DFT results

Crystal & Symmetry & Functional & Mn⁴⁺ ²E emission energy [eV] \\
\hline
TaCa5NaO8 & Immm & a hybrid's calculation of manganese's light (HSE06 ΔSCF on r2SCAN+U's structure, scaled to measurement) & 1.90 \\